First-principles data

tetragonal RbKCu₂C₄ (P4̄m2, tetragonal), m/n superlattice, m = 1, n = 1 | MS-PBEl (remark: doubtful) | hole effective mass (harmonic mean over directions): 1.183 m₀
rhombohedral WC₂ (R3̄m, rhombohedral) | PET-OMAD-S (machine-learned potential) | formation energy per atom: 0.9 eV per atom
monoclinic Hf₂SiGeO₈ (P2/c, monoclinic), m/n superlattice, m = 2, n = 2 | MACE-MPA-0 (machine-learned potential) | Hill shear modulus: 89.93 GPa | Hill-averaged Young's modulus: 235.8 GPa | Voigt-Reuss-Hill Poisson ratio ν_VRH: 0.311 | longitudinal sound speed in the polycrystalline material: 6.799 km s⁻¹ | isotropic aggregate VS: 3.561 km s⁻¹ | elastic-constant Debye temperature TD: 526.5 K
CsCl-type TaW | DFT (LDA) | near-Fermi-level density of states (DOS, window half-width ≈ 0.4 eV): 0.691 states/eV per atom
trigonal Cr₂Co₂SiGe (P3̄m1, trigonal), m/n superlattice, m = 2, n = 2 | DFT-PBEsol | V/N: 11 Å³/atom
wurtzite magnesium monosulfide | HISS | K0: 62 GPa [observed: MgS (Fm-3m): bulk modulus = 78.9 GPa]
orthorhombic Y₄AlGaSn₄ (Pmmm, orthorhombic), m/n superlattice, m = 1, n = 1 | DFT-HSE06 (remark: doubtful: it includes the strain energy of another functional's geometry) | formation energy per atom: -0.7 eV per atom
monoclinic Li₂TiCrSe₄ (P2/m, monoclinic) | DFT-r2SCAN | calculated bandgap energy: 0.0 eV
Ni₂AsSe₂, isolated sheet, bilayer, 180° twist, Se on top of Se | MVS | electron work function: 5.7 eV
trigonal VCrN (P3̄1m, trigonal), m/n superlattice, m = 2, n = 2 | TASK | near-Fermi-level density of states (DOS, window half-width ≈ 0.4 eV): 0.843 states/eV per atom
monoclinic MnFeCo₂Si₂ (P2₁/c, monoclinic), m/n superlattice, m = 2, n = 2 | DFT-PBEsol | formation energy per atom: -0.5 eV per atom
Po₂Bi₂S, isolated sheet, bilayer, parallel stacking, Po over Po | HSE06+D3 | ionization potential (IP): 5.1 eV
Cr2TiTe2Se2 (Cm), 1 + 1 superlattice | vdW-DF2 | calculated bandgap energy: 0.0 eV
orthorhombic TaAg (Cmme, orthorhombic) | rVV10 | near-Fermi-level density of states (DOS, window half-width ≈ 0.4 eV): 0.708 states/eV per atom
tetragonal DyCo₂BC (I4mm, tetragonal) | HSE12 | net spin moment: 1.1 μB/atom
orthorhombic HfTiAs (Cmm2, orthorhombic), m/n superlattice, m = 2, n = 2 | MS1 (remark: doubtful: it includes the strain energy of another functional's geometry) | formation energy per atom: -0.8 eV per atom
Ca₂In₂S₅, isolated sheet, bilayer, parallel stacking, S above subsurface S | rVV10 | conduction band minimum below the vacuum level: 5.3 eV
B2 PdAl (Pm-3m) | SG4 | near-Fermi-level density of states (DOS, window half-width ≈ 0.4 eV): 0.323 states/eV per atom
Ba3STeSe (P2/m), 1 + 1 superlattice | DFT-HSE06 | calculated bandgap energy: 2.5 eV
monoclinic LiTlBr₂Cl₂ (Cm, monoclinic), m/n superlattice, m = 1, n = 1 | r2SCAN+D3(BJ) | formation energy per atom: -1.3 eV per atom
orthorhombic FeRuAlP (Pmm2, orthorhombic), m/n superlattice, m = 1, n = 1 | DFT-PBEsol | V/N: 13 Å³/atom
tetragonal Pt₆AgAu (P4/mmm, tetragonal), m/n superlattice, m = 1, n = 1 | LAK | near-Fermi-level density of states (DOS, window half-width ≈ 0.4 eV): 0.917 states/eV per atom
PdPt2NiSi2 (P3m1) | MACE-MPA-0 (machine-learned potential) | V/N: 14 Å³/atom
monoclinic Ti₂AlInN (P2/c, monoclinic), m/n superlattice, m = 2, n = 2 | DFT-r2SCAN | near-Fermi-level density of states (DOS, window half-width ≈ 0.4 eV): 0.481 states/eV per atom
tetragonal Hf₂Cu₃ (P4/nmm, tetragonal) | SevenNet-0 (machine-learned potential) | formation energy per atom: -0.1 eV per atom
3R-copper scandium oxide | RPA@r2SCAN | formation energy per atom: -2.6 eV per atom
WB2 (R-3m) | r2SCAN+rVV10 (remark: doubtful: it includes the strain energy of another functional's geometry) | formation energy per atom: -0.3 eV per atom
CaMgSbI, isolated sheet, bilayer, 0° twist, I atop Ca | rVV10 | calculated smallest valence-to-conduction band gap at the same k-point: 1.951 eV
B19 TiAu (Pmma) | HSEsol (remark: doubtful) | V/N: 16 Å³/atom [observed: TiAu (Pm-3m): volume = 17.23 Å³/atom (diffraction)]
tetragonal MgAl₂Se₄ (I4̄, tetragonal) | PET-OMAD-S (machine-learned potential) | V/N: 25 Å³/atom
trigonal ZrVPt₄Ga₂ (P3̄m1, trigonal), m/n superlattice, m = 2, n = 2 | DFT-PBEsol | near-Fermi-level density of states (DOS, window half-width ≈ 0.4 eV): 0.581 states/eV per atom | Hill shear modulus: 54.25 GPa | Hill-averaged Young's modulus: 149.6 GPa | Voigt-Reuss-Hill Poisson ratio ν_VRH: 0.379 | longitudinal sound speed in the polycrystalline material: 4.503 km s⁻¹ | isotropic aggregate VS: 1.991 km s⁻¹
orthorhombic MnCo (Cmcm, orthorhombic) | DFT-PBEsol | near-Fermi-level density of states (DOS, window half-width ≈ 0.4 eV): 1.222 states/eV per atom